Computed values

GGA-PBEsol gives ScZrBeAl3 (R-3m, no. 166) a net magnetization of 0.00 Bohr magnetons per atom.

linear response in r2SCAN predicts that Ir<sub>3</sub>Be<sub>2</sub>Si (P-3m1) has a dimensionless e-ph coupling constant of 0.13.

a calculation of effective masses (r2SCAN on HSE06's structure, without spin-orbit coupling) gives CaZn<sub>2</sub>N<sub>2</sub> (P-3m1) a smallest principal effective mass of holes of 0.58 mₑ, a hole effective mass in the heaviest direction of 1.54 mₑ, a vertical energy spacing from the valence band edge to the next band below of 0.00 eV, a closest approach in energy of the next band to the lowest conduction band in the vicinity of the CBM of 2.46 eV and a minimum energy spacing between the highest and second-highest valence bands near the band edge of 0.00 eV.

r2SCAN meta-GGA predicts that LiAlH4 (I-4) has an ε<sub>∞</sub> of 2.23, a lowest Γ-point optical vibrational wavenumber of 242 cm-1, a top of the phonon spectrum at Γ with the LO–TO correction applied of 1898 cm-1 and an average polar-mode frequency ⟨ω⟩ of 449 cm-1.

r2SCAN meta-GGA predicts that K<sub>2</sub>BeB<sub>2</sub>O<sub>5</sub> (C2) has a theoretical density of 2.35 g/cc, an energy relative to the most stable decomposition products of 46 meV per atom and a cohesive energy of 5.73 eV atom⁻¹.

r2SCAN meta-GGA gives ThGeP<sub>2</sub>N<sub>6</sub> (P1) an ε<sub>∞</sub> of 5.81, a frequency of the lowest-lying optical mode of 95 cm-1, a top of the phonon spectrum at Γ with the LO–TO correction applied of 1102 cm-1 and a spectral width with ε′ < 0 between 770 and 1250 cm⁻¹ of 12 cm-1.

a learned potential, on a structure that the potential relaxed and DFT didn't predicts that Pt<sub>4</sub>In<sub>2</sub>Si (P4/mmm) has an equilibrium volume V<sub>0</sub> from ML force field relaxation only (no DFT relaxation) of 16.22 Å3/atom, an energy of formation ΔE<sub>f</sub> from a machine-learned interatomic potential at the geometry optimized with that potential rather than DFT of -0.449 eV atom⁻¹ and a MLIP energy above competing phases (MLIP-relaxed structure, no DFT relaxation) of 138 meV per atom.

r2SCAN meta-GGA predicts that Ba<sub>2</sub>CaTaO<sub>5</sub>(OH) (Cm) has a theoretical density of 6.29 g/cc, an energy relative to the most stable decomposition products of 39 meV per atom and a cohesive energy of 6.02 eV atom⁻¹.

r2SCAN, for the best-conducting or the mean polarisation predicts that Y<sub>3</sub>Pd<sub>4</sub> (R-3) (remark: above a zero of ε1 at 2.28 eV that is too damped to count) has a ħω_p of the lowest plasmon (most conductive polarisation or polarisation average) of 10.75 eV.

PET-MAD, harmonic, on a structure that the potential relaxed and DFT didn't predicts that Nb<sub>4</sub>SnB<sub>2</sub> (I4/mcm) (element: Sn) has a MLIP-predicted per-axis RMS thermal displacement of Sn atoms at 298 K of 0.074 Å.

vdW-DF3-opt2 predicts that IrTeI (C2/m) has a formation energy of -0.14 eV atom⁻¹.

r2SCAN+rVV10 predicts that SrAlSnH (P3m1) has a formation energy of -0.56 eV atom⁻¹.

a learned potential, on a structure that the potential relaxed and DFT didn't gives LaYBiO<sub>2</sub> (C2/m) an equilibrium volume V<sub>0</sub> from ML force field relaxation only (no DFT relaxation) of 21.38 Å3/atom, an energy of formation ΔE<sub>f</sub> from a machine-learned interatomic potential at the geometry optimized with that potential rather than DFT of -2.980 eV atom⁻¹ and a MLIP energy above competing phases (MLIP-relaxed structure, no DFT relaxation) of 6 meV per atom.

vdW-DF3-opt2 predicts that Nb<sub>5</sub>Sb<sub>4</sub> (I4/m) has a theoretical density of 8.32 g/cc, an energy relative to the most stable decomposition products of -21 meV per atom and a total density of states (TDOS) at E<sub>F</sub> of 0.47 per eV per atom. When it is measured, the density is 8.17 g/cm³.

r2SCAN meta-GGA predicts that LuNi<sub>2</sub>In (Fm-3m) has a formation energy of -0.41 eV atom⁻¹.

r2SCAN meta-GGA gives Ni2GeP5 (C2/m) a theoretical density of 4.70 g/cc, an energy relative to the most stable decomposition products of 51 meV per atom, a cohesive energy of 4.05 eV atom⁻¹ and a total density of states (TDOS) at E<sub>F</sub> of 0.36 per eV per atom.

r2SCAN meta-GGA gives CsInMo<sub>2</sub>O<sub>8</sub> (P-3m1) a net magnetization of 0.00 Bohr magnetons per atom.

r2SCAN+rVV10 predicts that ThMg2C2 (P-3m1) has a calculated minimum direct band gap of 1.22 eV and a calculated band gap including spin-orbit coupling of 1.09 eV.

r2SCAN+rVV10 predicts that MgTlSb (P4/nmm) has a volume of 29.0 Å3/atom.

r2SCAN+U predicts that KNi<sub>2</sub>CoO<sub>6</sub> (P-31m) has a highest Γ-point phonon frequency without LO–TO splitting of 688 cm-1, a frequency ω of the phonon with the highest Raman intensity of 618 cm-1, a scattering efficiency S of the strongest band at Raman shifts above 50 cm⁻¹ of 6280.6 10⁻⁹ per cm and steradian, a total Raman efficiency S<sub>tot</sub> for shifts above 50 cm⁻¹ without LO lines of 9116.7 10⁻⁹ per cm and steradian and an area fraction of the most intense Raman band among all bands above 50 cm⁻¹ (excluding longitudinal modes) of 69 %.

r2SCAN+rVV10 gives PbCN<sub>2</sub> (Pnma) a hole effective mass in the heaviest direction of 2.21 mₑ, a vertical energy spacing from the valence band edge to the next band below of 0.54 eV, a closest approach in energy of the next band to the lowest conduction band in the vicinity of the CBM of 0.00 eV, a minimum energy spacing between the highest and second-highest valence bands near the band edge of 0.00 eV, a smallest effective mass of holes parallel to the layers of 0.44 mₑ and a ratio of largest to smallest in-plane hole effective mass of 3.7.

r2SCAN+D4 gives demicheleite-(Br) (BiSBr) (remark: without LO-TO splitting) a highest phonon wavenumber at q = 0 (without LO–TO splitting) of 298 cm-1. In experiments on BiSBr (Pnma), the highest zone-centre phonon is 287 cm⁻¹ (at room temperature, by Raman spectroscopy, on crystals).

r2SCAN, of the electrons alone gives KHgScTe<sub>3</sub> (Cmcm) a n of 2.864 and a double refraction of 0.829.

rev-vdW-DF2 gives Ag<sub>2</sub>SeO<sub>3</sub> (Cm) a formation energy of -0.47 eV atom⁻¹. When Ag2SeO3 (P21/c) is measured, the formation enthalpy is -363.44 kJ/mol (298.15 K, solution calorimetry).

HSE06 hybrid DFT predicts that NaCa<sub>2</sub>AgAs<sub>2</sub> (Pmc2<sub>1</sub>) has a calculated minimum direct band gap of 1.03 eV and a theoretical density of 4.36 g/cc.

r2SCAN+D4 gives HgAs<sub>2</sub> (P-3m1) a volume of 27.4 Å3/atom.

r2SCAN meta-GGA gives Sc<sub>2</sub>Zr<sub>4</sub>NbIr<sub>3</sub> (P4/mbm) a formation energy of -0.61 eV atom⁻¹.

HSE06 hybrid DFT gives TlF (Pbcm) a formation energy of -1.75 eV atom⁻¹. In the lab, it shows a formation enthalpy of -324.7 kJ/mol (298 K).

r2SCAN meta-GGA predicts that K<sub>2</sub>CN<sub>2</sub> (C2/m) has a highest Γ-point phonon frequency without LO–TO splitting of 2012 cm-1, a phonon frequency ω of the strongest Raman-active mode with 700 < ω < 1400 cm⁻¹ of 1270 cm-1, a Raman scattering efficiency of the strongest peak in the 700–1400 cm⁻¹ range of 57.0 10⁻⁹ per cm and steradian, a total Raman efficiency S<sub>tot</sub> in the 700–1400 cm⁻¹ window without LO lines of 57.0 10⁻⁹ per cm and steradian and an area of the dominant Raman band in the 700–1400 cm⁻¹ window normalised to the whole-spectrum area of 14 %.

r2SCAN meta-GGA predicts that La<sub>3</sub>Cr<sub>2</sub>N<sub>6</sub> (I4/mmm) has a net magnetization of 0.00 Bohr magnetons per atom.

a learned potential, which relaxed it where DFT didn't predicts that Sc<sub>2</sub>CCl (P6<sub>3</sub>/mmc) has an equilibrium volume predicted by a machine-learned interatomic potential of 15.42 Å3/atom, a formation energy from geometry optimization with a machine learning interatomic potential alone of -1.357 eV atom⁻¹ and an energy above hull after MLIP-only relaxation of 9 meV per atom.

r2SCAN+rVV10 gives Pt2TeCl2 (Ibam) a static dielectric constant of 8.9.